Simulation summary

| formula | symmetry | system | theory | remark | result | experiment |
|---|---|---|---|---|---|---|
| fergusonite LaNbO4 | C2/c | - | PBE | - | energy of formation -3.15 eV per atom | - |
| rhombohedral Sb2Te3 | - | based on the r²SCAN-rVV10 crystal structure | AFQMC | - | cohesive energy 2.71 eV per atom | cohesive energy = 2.53 eV per atom (heats of formation) |
| zinc-blende InAs | F-43m | - | B3LYP | without LO-TO splitting | top optical phonon 201 cm⁻¹ | highest zone-centre phonon = 215 cm⁻¹ (polycrystal, far-infrared reflectivity) |
| monoclinic H3 O4 P1 | P2_1/c, No. 14 | - | PBEsol | - | volume 10.5 Å³ per atom | volume = 9.12 Å³/atom (295 K, diffraction) |
| tetragonal Eu1 Pd2 Si2 | I4/mmm, No. 139 | - | LAK | - | energy of formation -0.67 eV per atom | - |
| CoF2 | P42/mnm | - | HSE06 | - | isotropic shear modulus 30.8 GPa; isotropic Young's modulus 84.4 GPa; isotropic Poisson's ratio 0.370; elastic constant C11 116 GPa; elastic constant C12 106 GPa; elastic constant C13 86.2 GPa | shear modulus = 37.71 GPa (rutile, 298 K, Hill average from single-crystal elastic constants, ultrasonic pulse), Poisson's ratio = 0.347 (rutile, 298 K, Hill average from single-crystal elastic constants, ultrasonic pulse) |
| CrB-type NbB | Cmcm, No. 63 | - | vdW-DF2 | - | lattice constant a 3.362 Å; lattice constant b 8.904 Å; lattice constant c 3.199 Å | a = 3.297, b = 8.722, c = 3.165 Å (on the paper's own axes) |
| D03 Fe3Ga | - | - | RPBE | - | spin moment of Fe 2.47 μB | ordered moment = 2.5 μB (for Fe) |
| hexagonal Ce7 Ni3 | P6_3mc, No. 186 | - | r2SCAN | - | lattice constant a 9.637 Å; lattice constant c 6.132 Å | - |
| half-Heusler ZrCoSb | F-43m, No. 216 | - | RPBE | - | bulk modulus 127 GPa | bulk modulus = 135 GPa |
| modified-fluorite RuO2 | - | - | r2SCANh | - | spin moment of Ru 1.02 μB | - |
| trirutile-type MgTa2O6 | - | - | r2SCAN+rVV10 | - | static permittivity 30.3 | static permittivity = 30.3 (ceramic, microwave frequency) |
| tetragonal B1 H4 K1 | P4_2/nmc, No. 137 | - | r2SCAN | - | cohesive energy 3.18 eV per atom | - |
| orthorhombic Cd1 Cs1 Se3 Sm1 | Cmcm, No. 63 | based on the r²SCAN-rVV10 crystal structure | PBE0 | 4f levels left out | theoretical least direct gap 3.70 eV | band gap = 2.47 eV (single crystal, (010) face) |
| orthorhombic Ge1 Li2 O3 | Cmc2_1, No. 36 | - | vdW-DF2 | - | isotropic shear modulus 42.5 GPa; isotropic Young's modulus 106 GPa; isotropic Poisson's ratio 0.244; elastic constant C11 126 GPa; elastic constant C12 40.6 GPa; elastic constant C13 40.3 GPa | - |
| bertrandite Be4Si2O7(OH)2 | - | - | r2SCAN | - | volume 8.9 Å³ per atom | volume = 8.94 Å³/atom (diffraction) |
| cubic Ag3PO4 | - | - | r2SCAN | - | lattice constant a 6.020 Å | a = 6.004 Å (diffraction structure determination) |
| monoclinic B3 Ca5 F1 O9 | Cm, No. 8 | - | BEEF-vdW | - | energy of formation -3.06 eV per atom | - |
| orthorhombic Ni2 Si1 | Pnma, No. 62 | - | BEEF-vdW | - | lattice constant a 5.036 Å; lattice constant b 3.746 Å; lattice constant c 7.097 Å | a = 4.992 Å (orthorhombic Pnma, Pnma setting, diffraction, on the paper's own axes) |
| hexagonal O6 Rb1 Sc1 Se2 | P6_3mc, No. 186 | - | r2SCAN0 | - | lattice constant a 5.584 Å; lattice constant c 12.278 Å | a = 5.593, c = 12.233 Å (298 K, diffraction) |
| Ba2GdNbO6 double perovskite | I4/m, No. 87 | - | revPBE | - | electronic permittivity 4.92 | - |
| monoclinic In4 P6 S18 | P2_1/c, No. 14 | based on the r²SCAN-rVV10 crystal structure | G₀W₀@r2SCAN | - | theoretical least direct gap 2.96 eV | - |
| CoBr2 | P-3m1 | - | r2SCAN+rVV10 | - | energy of formation -0.63 eV per atom | formation enthalpy = -211.7 kJ/mol (298 K) |
| BaDy2CuO5 | Pnma | - | RPBE | in its own antiferromagnetic order; 4f moments left out | net moment 0.00 μB per atom | - |
| theta-Fe4Al13 | C2/m, No. 12 | - | r2SCAN+D4 | - | energy of formation -0.23 eV per atom | - |
| Au | - | - | AM05 | - | lattice constant a 4.079 Å | a = 4.079 Å (fcc, 298 K, X-ray diffraction) |
| orthorhombic B3 Ba5 F1 O9 | Pnma, No. 62 | - | MS2 | - | energy of formation -2.97 eV per atom | - |
| K2Sn2S5 | C2/c | - | r2SCAN+D4 | - | lattice constant a 11.075 Å; lattice constant b 7.744 Å; lattice constant c 11.639 Å; cell angle β 108.22 degrees | - |
| RbPSe6 | Pca21 | on the r2SCAN+rVV10 structure | mBJ | - | theoretical least direct gap 2.32 eV | - |
| gamma-Ni31Si12 | - | - | revPBE+D3 | - | bulk modulus 228 GPa | - |
| tetragonal S1 Si1 Zr1 | P4/nmm, No. 129 | - | r2SCAN, at 300 K with vibrations | - | volume 17.3 Å³ per atom | volume = 16.86 Å³/atom (diffraction) |
| chalcopyrite AgGaS2 | I-42d, No. 122 | - | r2SCAN | - | volume 21.5 Å³ per atom | volume = 21.30 Å³/atom (diffraction) |